Computed values

Li2Hg2PSb [R3m, rhombohedral] / DFT-LDA / volume per atom: 20.8 Å³/atom
Zr5S2Se6Te2 [P3m1, trigonal] / HSE06 hybrid DFT / calculated band gap: 0.00 eV
WRuCoNi [Pmmm, orthorhombic] / PET-OMat-S (machine-learned potential) / lowest optical phonon frequency at Γ (imaginary shown as negative): 112.9 cm^-1
Pb5Se4Te [C2/m, monoclinic], [001] axis strained uniaxially by -0.75% / r2SCAN meta-GGA / calculated band gap: 0.70 eV
NiPd5Ag2 [P2/m], on the lattice of Pd5PtAg2 / HSE06 hybrid DFT / calculated band gap: 0.00 eV
GeO2 [I4_1/amd, tetragonal] / r2SCAN meta-GGA / volume per atom: 10.4 Å³/atom; vs observed: GeO2 (P42/mnm): volume 9.22 Å³/atom (diffraction)
ReRh2 [Cmcm, orthorhombic], ε_biax = +1% in the (010) plane / BEEF-vdW / volume per atom: 14.5 Å³/atom
FeRhPt4 [Amm2, orthorhombic], at the lattice parameters of FeRhNi4 / PBEsol+DMFT / max. long-lived d moment (PM state): 1.768 Bohr magnetons / maximum short-time (τ = 0) d-shell moment: 2.321 Bohr magnetons